Simulation summary

Formula & Space group & Case & Functional & Result & experiment \\
\hline
perovskite-type YRh3B & Pm-3m & - & DFT-PBEsol & density of states within about 0.2 eV of the Fermi level 0.683 states/eV per atom; Drude plasma energy (mean over directions) 3.849 eV; resistivity times mean free path, ρλ (mean over directions) 11.88 10⁻¹⁶ Ω m² & - \\
Al2TaRu3 & P4/mmm & - & LDA+SOC & density of states within about 0.2 eV of the Fermi level 0.357 states/eV per atom & - \\
alpha-Pt2Si & - & at 4 GPa & DFT-PBE & density of states within about 0.2 eV of the Fermi level 0.248 states/eV per atom; mean Fermi velocity 10.55 10⁵ m/s & - \\
AlB2-type B2Zr & - & at 5 GPa & RPBE & density of states within about 0.2 eV of the Fermi level 0.099 states/eV per atom; Drude plasma energy (mean over directions) 4.445 eV; Drude plasma energy (in the basal plane) 4.500 eV; Drude plasma energy (along c) 4.333 eV; resistivity times mean free path, ρλ (mean over directions) 22.66 10⁻¹⁶ Ω m²; resistivity times mean free path, ρλ (in the basal plane) 22.17 10⁻¹⁶ Ω m² & - \\
NbV & Pm-3m & - & DFT (LDA) & density of states within about 0.2 eV of the Fermi level 1.756 states/eV per atom; mean Fermi velocity 4.133 10⁵ m/s; Drude plasma energy (mean over directions) 8.718 eV; resistivity times mean free path, ρλ (mean over directions) 3.488 10⁻¹⁶ Ω m² & - \\
MgCu2-type W2Zr & - & - & WC & density of states within about 0.2 eV of the Fermi level 0.443 states/eV per atom & - \\
WSiC2 & P3m1 & - & optB88-vdW & density of states within about 0.2 eV of the Fermi level 0.273 states/eV per atom; mean Fermi velocity 4.506 10⁵ m/s & - \\
NiAs-type AuSn & - & - & RPBE & density of states within about 0.2 eV of the Fermi level 0.341 states/eV per atom; mean Fermi velocity 11.35 10⁵ m/s & - \\
hcp Mg & No. 194 & - & LAK & density of states within about 0.2 eV of the Fermi level 0.315 states/eV per atom; mean Fermi velocity 10.51 10⁵ m/s & - \\
B2 AgMg & - & - & DFT-r2SCAN & density of states within about 0.2 eV of the Fermi level 0.268 states/eV per atom; mean Fermi velocity 13.27 10⁵ m/s & - \\
IrPtNiAl3 & P4mm & - & DFT-PBE & density of states within about 0.2 eV of the Fermi level 0.313 states/eV per atom & - \\
Ru3Mo intermetallic & No. 123 & on the lattice of W3Mo & AM05 & density of states within about 0.2 eV of the Fermi level 1.893 states/eV per atom; largest spin moment on one atom 0.001 μB & - \\
bcc Nb & - & -0.75% biaxial strain in the (001) plane & DFT-PBE & density of states within about 0.2 eV of the Fermi level 1.488 states/eV per atom; mean Fermi velocity 5.697 10⁵ m/s; Drude plasma energy (mean over directions) 9.427 eV; Drude plasma energy (in the basal plane) 9.464 eV; Drude plasma energy (along c) 9.352 eV; resistivity times mean free path, ρλ (mean over directions) 3.826 10⁻¹⁶ Ω m² & unstrained Nb (Im-3m): plasma energy 7.91 eV (from infrared Drude fit, optical), plasma energy 7.21 eV (from infrared Drude fit, optical), product of resistivity and mean free path 3.72 10⁻¹⁶ Ω m² (the material constant of Mayadas et al.) \\
Ta & No. 229 & - & PBE+SOC & density of states within about 0.2 eV of the Fermi level 1.405 states/eV per atom; mean Fermi velocity 5.719 10⁵ m/s; Drude plasma energy (mean over directions) 8.681 eV; resistivity times mean free path, ρλ (mean over directions) 4.246 10⁻¹⁶ Ω m² & plasma energy 7.2 eV (295 K, Drude fit) \\
Tl & P63/mmc & at 2 GPa & DFT-r2SCAN & density of states within about 0.2 eV of the Fermi level 0.393 states/eV per atom; mean Fermi velocity 11.99 10⁵ m/s & - \\
Ti2RuAl intermetallic & No. 123 & on the lattice of Ti2RuCu & DFT-PBEsol & density of states within about 0.2 eV of the Fermi level 0.882 states/eV per atom; mean Fermi velocity 2.534 10⁵ m/s & - \\
zirconium molybdenum carbide Zr2MoC & No. 194 & - & RPBE & density of states within about 0.2 eV of the Fermi level 0.980 states/eV per atom & - \\
AuGa2 intermetallic & No. 225 & +2.4% uniaxial strain along [001], other dimensions held & DFT-r2SCAN & density of states within about 0.2 eV of the Fermi level 0.299 states/eV per atom; mean Fermi velocity 11.58 10⁵ m/s; Drude plasma energy (mean over directions) 7.707 eV; Drude plasma energy (in the basal plane) 7.618 eV; Drude plasma energy (along c) 7.883 eV; resistivity times mean free path, ρλ (mean over directions) 10.39 10⁻¹⁶ Ω m² & - \\
sodium zinc antimonide NaZnSb & No. 129 & - & PBEsol+D3(BJ) & density of states within about 0.2 eV of the Fermi level 0.109 states/eV per atom & - \\
W3Nb intermetallic & No. 221 & - & WC & density of states within about 0.2 eV of the Fermi level 1.421 states/eV per atom; mean Fermi velocity 3.518 10⁵ m/s & - \\
Li2AuIn intermetallic & No. 216 & - & revTPSS & density of states within about 0.2 eV of the Fermi level 0.299 states/eV per atom; mean Fermi velocity 10.82 10⁵ m/s & - \\
AsIn2N & No. 115 & - & DFT-r2SCAN & density of states within about 0.2 eV of the Fermi level 0.098 states/eV per atom & - \\
L12 LuAl3 & Pm-3m & - & DFT-PBEsol & density of states within about 0.2 eV of the Fermi level 0.321 states/eV per atom; mean Fermi velocity 7.480 10⁵ m/s; shear modulus (Hill average) 69.77 GPa; Young's modulus (Hill average) 164.8 GPa; elastic constant C11 174.6 GPa; elastic constant C12 41.73 GPa & - \\
fluorite-type AuIn2 & - & -0.5% uniaxial strain along [001] & DFT-r2SCAN & density of states within about 0.2 eV of the Fermi level 0.329 states/eV per atom; mean Fermi velocity 12.14 10⁵ m/s; energy relative to the unstrained cell -0.003 meV/atom; uniaxial stress, positive in tension -0.113 GPa & - \\